Calculated properties

Ho2CuGe4O12 in #2
functional: r²SCAN+U
V/N: 13 A^3/atom
experiment: volume = 13.06 Å³/atom (diffraction)

Fe3OF5 in #6
functional: r²SCAN+U
V/N: 12 A^3/atom

Mo3Mn3B8 in #25
functional: DFT (r2SCAN)
V/N: 9 A^3/atom

Ba3CeInS6 in #167
functional: r²SCAN+rVV10
V/N: 27 A^3/atom

La6NiRh2 in #14
functional: DFT (r2SCAN)
V/N: 30 A^3/atom

Sr2AuIn3 in #69
functional: DFT (r2SCAN)
V/N: 29 A^3/atom

CrTiGeO6 in #102
functional: r²SCAN+U
V/N: 10 A^3/atom

Zr2Pd2CuAgIn2 in #115
functional: DFT (r2SCAN)
V/N: 18 A^3/atom

PaOTeI in #160
functional: r²SCAN+rVV10
V/N: 26 A^3/atom

GdC6N9 in #63
functional: DFT (r2SCAN)
V/N: 14 A^3/atom

Hf6BSb2 in #189
functional: DFT (r2SCAN)
V/N: 20 A^3/atom

Ba2AlTaS6 in #166
functional: DFT (r2SCAN)
V/N: 23 A^3/atom

Ce9Ni26P12 in #187
functional: DFT (r2SCAN)
V/N: 14 A^3/atom
experiment: volume = 15.21 Å³/atom (diffraction)

SrAg2GeSe2S2 in #5
functional: DFT (r2SCAN)
V/N: 24 A^3/atom

Co2Ti3W(PO4)6 in #146
functional: r²SCAN+U
V/N: 12 A^3/atom

Sr3Ag4In4 in #71
functional: DFT (r2SCAN)
V/N: 26 A^3/atom

Ca2FeAlO5 (C4AF) in #62
functional: r²SCAN+U
V/N: 12 A^3/atom

Tl4La3YS8 in #166
functional: r²SCAN+rVV10
V/N: 28 A^3/atom

CsKCdI4 in P21/m
functional: r²SCAN+rVV10
V/N: 45 A^3/atom

Cu2MgSe2 in #166
functional: DFT (r2SCAN)
V/N: 18 A^3/atom

Np3PN6 in Cmc21
functional: DFT (r2SCAN)
V/N: 13 A^3/atom

NiRh2Pt5 in #69
functional: DFT (r2SCAN)
V/N: 15 A^3/atom

Sc2Ru5Si3 in Cmc21
functional: DFT (r2SCAN)
V/N: 15 A^3/atom

V2MnRu5 in #139
functional: DFT (r2SCAN)
V/N: 13 A^3/atom

Ba(OH)Cl·4H2O in #2
functional: r²SCAN+rVV10
V/N: 11 A^3/atom

ScMgPdPt in #216
functional: DFT (r2SCAN)
V/N: 17 A^3/atom

C20H13IO2S in #2
functional: r²SCAN+rVV10
V/N: 11 A^3/atom

RuIr in #187
functional: DFT (r2SCAN)
V/N: 14 A^3/atom

La2Ni4SbP3 in #115
functional: DFT (r2SCAN)
V/N: 17 A^3/atom

AgMnIn2Se4 in #42
functional: r²SCAN+rVV10
V/N: 27 A^3/atom

Li2TeBr6 in #162
functional: r²SCAN+rVV10
V/N: 27 A^3/atom

La2Co4InGe3 in #115
functional: DFT (r2SCAN)
V/N: 18 A^3/atom